tetragonal Fe₈S₄TeSe₃ [I4mm, tetragonal] was studied in r²SCAN+D3(BJ), where its a equals 7.242 angstrom, its c-axis lattice parameter equals 10.61 angstrom, its density equals 5.605 g/cm^3, its mean nearest-neighbour (NN) spacing equals 2.181 angstrom, its smallest first-neighbour distance of iron equals 2.130 angstrom and its distance from iron to the furthest atom in its first coordination sphere equals 2.593 angstrom. rhombohedral Ir₄Fe [R-3m, rhombohedral] was studied in r²SCAN, where its a equals 2.713 angstrom. Within r²SCAN, monoclinic Cu₂HgSnSTe₃ [Cm, monoclinic] is found to have an a of 8.601 angstrom, a cell length b of 8.632 angstrom, a c-axis lattice parameter of 7.347 angstrom, a density of 6.418 g/cm^3, a mean nearest-neighbour (NN) spacing of 2.477 angstrom and a conventional unit cell angle β of 125.2 deg. Within r²SCAN, monoclinic ordered CoSi₀.₅Ge₀.₅ [Cm, monoclinic] (uniaxially strained by -0.8% along [001]) is found to have an a of 11.21 angstrom, a cell length b of 3.686 angstrom, a c-axis lattice parameter of 4.792 angstrom, a density of 7.458 g/cm^3, a mean nearest-neighbour (NN) spacing of 2.335 angstrom and a smallest first-neighbour distance of silicon of 2.315 angstrom. Within r²SCAN, monoclinic Li₄CrFe₃O₈ [P2/m, monoclinic] ((001)-plane biaxial strain: -1.6%) is found to have an a of 5.004 angstrom, a cell length b of 5.777 angstrom, a c-axis lattice parameter of 5.128 angstrom, a density of 4.446 g/cm^3, a mean nearest-neighbour (NN) spacing of 2.029 angstrom and a smallest first-neighbour distance of lithium of 2.099 angstrom. Within r²SCAN, tetragonal TaAg₈ [I4/mmm, tetragonal] (at a pressure of 6 GPa) is found to have an a of 10.24 angstrom, a c-axis lattice parameter of 2.865 angstrom, a density of 11.53 g/cm^3, a mean nearest-neighbour (NN) spacing of 2.796 angstrom, a smallest first-neighbour distance of silver of 2.779 angstrom and a distance from silver to the furthest atom in its first coordination sphere of 2.865 angstrom. MnAl12 [Im-3] (at 5 GPa) was studied in r²SCAN, where its a equals 7.295 angstrom, its density equals 3.240 g/cm^3, its mean nearest-neighbour (NN) spacing equals 2.607 angstrom, its smallest first-neighbour distance of aluminum equals 2.607 angstrom, its distance from aluminum to the furthest atom in its first coordination sphere equals 2.828 angstrom and its volumetric strain equals -4.447 %. When MnAl12 (1/0 cubic approximant, Im-3) at ambient pressure is measured, a = 7.5 Å. Within GGA-PBEsol, tetragonal PuPt₂Si₂ [P4/nmm, tetragonal] ((001)-plane biaxial strain: +0.5%) (remark: not the ground state) is found to have an a of 4.200 angstrom, a c-axis lattice parameter of 9.725 angstrom, a density of 13.37 g/cm^3, a mean nearest-neighbour (NN) spacing of 2.560 angstrom, a smallest first-neighbour distance of plutonium of 3.166 angstrom and a distance from plutonium to the furthest atom in its first coordination sphere of 3.259 angstrom. Within r²SCAN, La6In2C [Fm-3m] is found to have an a of 10.35 angstrom, a density of 6.449 g/cm^3, a mean nearest-neighbour (NN) spacing of 2.784 angstrom, a smallest first-neighbour distance of carbon of 2.534 angstrom and a distance from carbon to the furthest atom in its first coordination sphere of 2.534 angstrom. Within HSE, rhombohedral ZnIn₄P₄Se [R3m, rhombohedral] ((0001)-plane biaxial strain: +2.4%) is found to have an a of 4.253 angstrom, a c-axis lattice parameter of 50.04 angstrom, a density of 4.623 g/cm^3, a mean nearest-neighbour (NN) spacing of 2.531 angstrom, a smallest first-neighbour distance of zinc of 2.337 angstrom and a distance from zinc to the furthest atom in its first coordination sphere of 2.594 angstrom. Within r²SCAN, cubic Pb₃ZnTe₄ [P-43m, cubic] is found to have an a of 6.981 angstrom, a density of 5.844 g/cm^3 and a mean nearest-neighbour (NN) spacing of 2.860 angstrom. Within GGA-PBEsol, tetragonal MnPd [P4/mmm, tetragonal] (uniaxially strained by +1.5% along [001]) is found to have an a of 2.765 angstrom, a c-axis lattice parameter of 3.675 angstrom, a density of 9.535 g/cm^3, a mean nearest-neighbour (NN) spacing of 2.683 angstrom, a smallest first-neighbour distance of manganese of 2.683 angstrom and a distance from manganese to the furthest atom in its first coordination sphere of 2.765 angstrom. Measurements on unstrained MnPd (P4/mmm) find a = 2.877, c = 3.585 Å (diffraction). monoclinic Mn₃FeB₃C [Pm, monoclinic] ((001)-plane biaxial strain: +2.4%) was studied in GGA-PBEsol, where its a equals 4.091 angstrom, its cell length b equals 2.955 angstrom, its c-axis lattice parameter equals 5.301 angstrom, its density equals 6.870 g/cm^3, its mean nearest-neighbour (NN) spacing equals 1.939 angstrom and its smallest first-neighbour distance of boron equals 1.755 angstrom. triclinic bismuth niobate ((010)-plane biaxial strain: +0.5%) was studied in r²SCAN, where its a equals 5.576 angstrom, its cell length b equals 7.635 angstrom, its c-axis lattice parameter equals 7.981 angstrom, its density equals 7.336 g/cm^3, its mean nearest-neighbour (NN) spacing equals 1.978 angstrom and its smallest first-neighbour distance of oxygen equals 1.839 angstrom. When BiNbO4 (P-1) is measured, a = 7.61, b = 5.536, c = 7.919 Å (powder X-ray diffraction, on the paper's own axes). When unstrained BiNbO4 (phase not stated) is measured, the density is 7.297 g/cm³ (from XRD lattice parameters). Within HSE06+D3, orthorhombic fluorine (F) [Fmmm, orthorhombic] (at a pressure of 6 GPa) is found to have an a of 2.862 angstrom, a cell length b of 4.681 angstrom, a c-axis lattice parameter of 6.766 angstrom, a density of 2.784 g/cm^3, a mean nearest-neighbour (NN) spacing of 1.385 angstrom and a smallest first-neighbour distance of fluorine of 1.385 angstrom. Measurements on F2 (solid) at ambient pressure find a density of 1.9 g/cm³. triclinic Li₇Al [P-1, triclinic] was studied in r²SCAN, where its a equals 5.105 angstrom, its cell length b equals 5.173 angstrom, its c-axis lattice parameter equals 5.925 angstrom, its density equals 0.844 g/cm^3 and its mean nearest-neighbour (NN) spacing equals 2.832 angstrom.